| Compound | Symmetry | Case | experimental value | Method | Remark | Volume [Å³ per atom] |
|---|---|---|---|---|---|---|
| rhombohedral perovskite AlBiO₃ | - | biaxial ε∥ = -2%, (0001) plane | - | DFT (PBEsol) | - | 11 |
| MgZnO2 | P3m1 | +0.5% biaxial strain in the (0001) plane | - | DFT (PBE) | - | 12 |
| GaSrGeH | P3m1 | biaxial ε∥ = -1%, (101̄0) plane | - | DFT (PBEsol) | - | 19 |
| MnFePt | Cm | - | - | PET-OMat-S (machine-learned potential) | doubtful | 14 |
| ordered GaP₀.₅As₀.₅ | Ima2 | - | - | DFT (PBEsol) | - | 21 |
| Ca3TiO5 | I4/mcm | - | - | DFT (PBEsol) | - | 13 |
| ordered CaZr₀.₅Ti₀.₅O₃ | P4mm | - | - | DFT (PBEsol) | - | 13 |
| famatinite (Cu₃SbS₄) | - | - | volume = 19.55 Å³/atom (diffraction) | AM05 | - | 19 |
| AlB2-type ZrB2 | P6/mmm | - | volume = 10.18 Å³/atom (diffraction) | PET-MAD-S 1.6 (machine-learned potential) | - | 10 |
| Ga₂PdLi | Fm3̄m | - | volume = 13.87 Å³/atom (diffraction) | SevenNet-l3i5 (machine-learned potential) | - | 15 |
| IrTi₇Si₈ | Pm | biaxial ε∥ = -0.5%, (001) plane | - | MACE-MPA-0 (machine-learned potential) | - | 14 |
| ordered Si₀.₅Ge₀.₅ | P6₃/mmc | - | - | DFT (r2SCAN) | - | 18 |